Simulation summary

According to PBE+D3, the (11-20) facet of Cu₂SnBi [P-6m2] (film 6.4 angstroms in thickness) has a vacuum work function of 4.36 eV.
According to SCAN, the (11-20) facet of BeGeAs₂ [R3m] (film 5.7 angstroms in thickness) has a vacuum work function of 5.49 eV.
According to DFT (LDA), the (110) facet of β1-NiZn (film 5.7 angstroms in thickness) has a vacuum work function of 4.57 eV.
According to DFT-PBEsol, a slab model of the (111) surface of Cd (about 13 Å thick, with germanium in place of the outermost cadmium) has a vacuum work function of 4.26 eV.
According to DFT-PBEsol, a sheet of ZrSnS2Se2 [Pm] (1 layer) (remark: doubtful) has a vacuum work function of 5.99 eV.
According to DFT-PBEsol, the (11-20) surface of CoNiGe2Si2 [R-3m] (3.9 Å film) has a vacuum work function of 4.58 eV.
According to DFT-PBE, the (100) surface of NiAl5 [C2/m] (20.0 Å film) has a vacuum work function of 4.09 eV.
At the optB88-vdW level, the (100) facet of TiMoN [Imma] (film 6.2 angstroms in thickness) shows a vacuum work function of 3.85 eV.
At the vdW-DF-C09 level, the (11-20) facet of CdSnP₂ [R3m] (film 6.2 angstroms in thickness) shows a vacuum work function of 5.05 eV.
According to DFT-r2SCAN, the (110) facet of Li₂PdAl [F-43m] (film 10.8 angstroms in thickness) has a vacuum work function of 3.81 eV.
According to DFT-r2SCAN, the (110) surface of Mo2Cr [I4/mmm] (4.3 Å film) (remark: doubtful) has a vacuum work function of 4.48 eV.
According to DFT-PBEsol, the (001) facet of ReSTe [F-43m] (film 15.0 angstroms in thickness) has a vacuum work function of 4.76 eV.
According to DFT-r2SCAN, the (11-20) facet of Li₅In₄ [P-3m1] (film 4.7 angstroms in thickness) has a vacuum work function of 3.22 eV.
According to DFT-PBE, the (100) facet of SnSi₂C₃ [Imm2] (film 4.9 angstroms in thickness) has a vacuum work function of 4.86 eV.
At the DFT (LDA) level, an atomically thin sheet of ZrTe₂ [P-3m1] (1L) shows a vacuum work function of 5.03 eV.
According to revPBE, the (001) facet of CoPdSi₂ [P2₁] (film 9.2 angstroms in thickness) has a vacuum work function of 4.55 eV.
At the DFT-PBEsol level, a slab model of the (110) surface of PtFe (about 8 Å thick, with ruthenium in place of the outermost iron) shows a vacuum work function of 5.31 eV.
At the DFT-r2SCAN level, the (010) facet of ordered Hf₀.₈Zr₀.₂N [Immm] (film 6.8 angstroms in thickness) shows a vacuum work function of 2.10 eV.
At the DFT-r2SCAN level, the (010) facet of In₂GaAsSb₂ [Imm2] (film 8.6 angstroms in thickness) shows a vacuum work function of 4.69 eV.
At the DFT-r2SCAN level, the (100) facet of theta-Al₂Cu [I4/mcm] (film 12.2 angstroms in thickness) shows a vacuum work function of 4.49 eV.
When the (001) surface of TaC (Fm-3m) is measured, the work function is 4.3 eV ((001) face, experiment quoted from Aizawa). According to revPBE, the (001) facet of rocksalt TaC [Fm-3m] (film 6.7 angstroms in thickness) has a vacuum work function of 3.42 eV.
At the DFT (LDA) level, the (100) facet of IrNiGaBi [Pmn2₁] (film 3.9 angstroms in thickness) shows a vacuum work function of 4.18 eV.
According to DFT-PBE, the (0001) surface of Mg3Cd [P63/mmc] (12.7 Å film) has a vacuum work function of 3.84 eV.
As measured, HfN (Fm-3m) has a work function of 3.7 eV. According to DFT-PBEsol, the (10-10) facet of HfN [P6₃/mmc] (film 5.5 angstroms in thickness) (remark: doubtful) has a vacuum work function of 3.86 eV.
According to DFT-PBE, the (010) facet of ordered NiGe₀.₅Si₀.₅ [Pmn2₁] (film 16.0 angstroms in thickness) has a vacuum work function of 4.64 eV.
According to PBE+D3(BJ), an atomically thin sheet of NiPS₃ [C2/m] (2 monolayers) (remark: not the ground state) has a vacuum work function of 5.20 eV.
At the DFT-r2SCAN level, the (110) surface of CsCl-type LiPd [Pm-3m] (10.4 Å film) shows a vacuum work function of 3.91 eV.
At the DFT-r2SCAN level, the (010) facet of FeCo₂Pt [C2/m] (film 7.7 angstroms in thickness) shows a vacuum work function of 4.40 eV.
At the DFT-PBEsol level, the (010) surface of MoPt2-type VPt2 [Immm] (3.8 Å film) shows a vacuum work function of 5.61 eV.
At the DFT-PBEsol level, the (100) facet of ThSb₂ [P4/nmm] (film 8.7 angstroms in thickness) shows a vacuum work function of 4.84 eV.
At the DFT-PBEsol level, the (010) facet of PtNiSi₂ [Pmc2₁] (film 5.9 angstroms in thickness) shows a vacuum work function of 4.83 eV.
At the r2SCAN+rVV10 level, the (110) facet of Heusler VMn₂Al [Fm-3m] (film 6.2 angstroms in thickness) (remark: doubtful) shows a vacuum work function of 4.93 eV.